Calculations on SrPbWO6 in P312 with HSE06 yield a calculated bandgap energy of 2.82 eV. Calculations on Co2PtGa3 in P4/mmm with r2SCAN+rVV10 yield a calculated bandgap energy of 0.00 eV. Calculations on NbWCr2 in Fm-3m with PBEsol+DMFT yield a calculated bandgap energy of 0.00 eV. Calculations on ScAgTiS4 in Imma with HSE06 yield a calculated bandgap energy of 0.64 eV. Calculations on K3Au2Br in P4/mmm with HSE06 yield a calculated bandgap energy of 0.49 eV. Calculations on ZrSiO4 in F-43m (on the lattice of TiSiO4) with r2SCAN0 yield a calculated bandgap energy of 7.53 eV. In experiments on unstrained ZrSiO4 (phase not stated), the band gap is 6.5 eV (approximate). Calculations on Si5C3 in R3m with HSE06 yield a calculated bandgap energy of 0.00 eV. With HSE06, we obtain for GaPO4 in I-4 (uniaxial strain ε = +0.5% along [110]) a calculated bandgap energy of 6.86 eV. In the lab, unstrained GaPO4 (P3121) shows a band gap of 7.1 eV. Calculations on ordered Na0.5Li1.5Se in P-4m2 with r2SCAN+D3(BJ) yield a calculated bandgap energy of 3.58 eV. Calculations on Nb2VAu in Ama2 with r2SCAN yield a calculated bandgap energy of 0.00 eV. With PBEsol, we obtain for BaAu2SnS2Se2 in C2 (keeping the BaAg2SnS2Se2 lattice) (remark: doubtful: the gap is so narrow that the bands may be crossed or inverted) a calculated bandgap energy of 0.02 eV. With PBE0, we obtain for MgPb2S2Se in I4/mmm a calculated bandgap energy of 2.24 eV. Calculations on Hf2CN4 in P-3m1 with HISS yield a calculated bandgap energy of 4.09 eV. Calculations on ordered Mg0.5Zn0.5S in I-42d with HISS yield a calculated bandgap energy of 4.51 eV. With r2SCAN, we obtain for ScW2B6 in P6/mmm a calculated bandgap energy of 0.00 eV. Calculations on ScAlTa2O8 in Imm2 with HSE06 yield a calculated bandgap energy of 4.46 eV. Calculations on MgThI4Br2 in C2/m with rVV10 yield a calculated bandgap energy of 2.65 eV. Calculations on Y2NBi in P4/nmm with HSE12+SOC yield a calculated bandgap energy of 0.00 eV. Calculations on Bi3O4Cl in P4/mmm (keeping the Bi3O4Br lattice) with CAM-B3LYP yield a calculated bandgap energy of 4.89 eV. In the lab, unstrained Bi3O4Cl (C2/c) shows a band gap of 3.16 eV (powder, optical absorption edge). With HSE06, we obtain for Ni2AgZn in Fm-3m (at p = 16 GPa) a calculated bandgap energy of 0.00 eV. With DD-r2SCANH, we obtain for K2InBiCl6 in R3 (+1.12% shear deformation between [11-20] and [0001]) a calculated bandgap energy of 4.16 eV. With HISS, we obtain for HgMg4Se2Te3 in R3m a calculated bandgap energy of 1.90 eV. With r2SCAN+rVV10, we obtain for Cu3Ag in I4/mmm (keeping the Cu3In lattice) a calculated bandgap energy of 0.00 eV. With PBEsol, we obtain for Zr2CoSi2 in C2/m (uniaxial strain ε = +1.6% along [010]) a calculated bandgap energy of 0.00 eV. With HISS+SOC, we obtain for Zr2PtPdAl2 in P-6m2 a calculated bandgap energy of 0.00 eV. With LAK, we obtain for NiSnF6 in R-3 (uniaxial strain ε = -1% along [0001]) a calculated bandgap energy of 3.32 eV. Calculations on rock-salt MgSe in Fm-3m with LDA (VWN) yield a calculated bandgap energy of 1.64 eV. Experiment gives MgSe (zincblende, F-43m) a band gap of 4.0 eV. Calculations on MgZrPbO5 in P-1 with HSE06 yield a calculated bandgap energy of 3.09 eV. Calculations on V2MoO8 in Cmm2 (uniaxial strain ε = -2.25% along [010]) with evGW0@r2SCAN yield a calculated bandgap energy of 2.71 eV. With HSE06, we obtain for MgZn2O3 in I4/mmm a calculated bandgap energy of 3.39 eV. In the lab, MgZn2O3 (alloy, P63mc) shows a band gap of 3.99 eV (film, optical transmission). Calculations on Hg3ZnS3Te in R3m with PBEsol+U yield a calculated bandgap energy of 0.00 eV. Calculations on ordered In0.5Ga0.5SeI in Cm with HISS yield a calculated bandgap energy of 2.42 eV.